| formula | symmetry | system | theory | remark | result | experiment |
|---|---|---|---|---|---|---|
| antifluorite Li2S | Fm-3m | - | PBEsol | - | mean atomic volume 15.1 Å³/atom | volume 15.62 Å³/atom (diffraction) |
| beta-F2Pb | - | - | PET-OMAD-S (machine-learned potential) | - | isotropic aggregate V_P 3.425 km/s; speed of sound (shear waves, polycrystal) 1.551 km/s; Debye temperature from elastic wave velocities 202.1 K | longitudinal speed of sound 3.431 km/s (fluorite, single crystal, 300 K, Hill average of single-crystal constants, ultrasonic pulse), transverse speed of sound 1.717 km/s (fluorite, single crystal, 300 K, Hill average of single-crystal constants, ultrasonic pulse), Debye temperature 230 K (fluorite, low-temperature limit) |
| mercury aluminum sulfide (HgAl2S4) | Fd-3m | - | PBEsol | doubtful | harmonic average of the effective mass of holes over crystal directions 0.270 m₀ | - |
| loellingite FeAs2 | - | - | rSCAN | doubtful | harmonic average of the effective mass of holes over crystal directions 0.678 m₀ | - |
| zincblende BP | - | - | WC | - | electron effective mass 0.31 m₀ | electron mass 0.67 m_e (zincblende, 300 K) |
| rock-salt PbSe | Fm-3m | at 4 GPa | PBEsol | - | mean atomic volume 26.6 Å³/atom | PbSe (Fm-3m) at ambient pressure: volume 28.45 Å³/atom (120 K, diffraction) |
| sodium magnesium antimonide (NaMgSb) | P4/nmm | - | PET-OMAD-S (machine-learned potential) | - | mean atomic volume 27.0 Å³/atom | volume 27.57 Å³/atom (diffraction) |
| sodium niobium oxide (NaNbO2) | P63/mmc | - | PBEsol | without LO-TO splitting | highest phonon wavenumber at q = 0 (without LO–TO splitting) 686 cm-1 | - |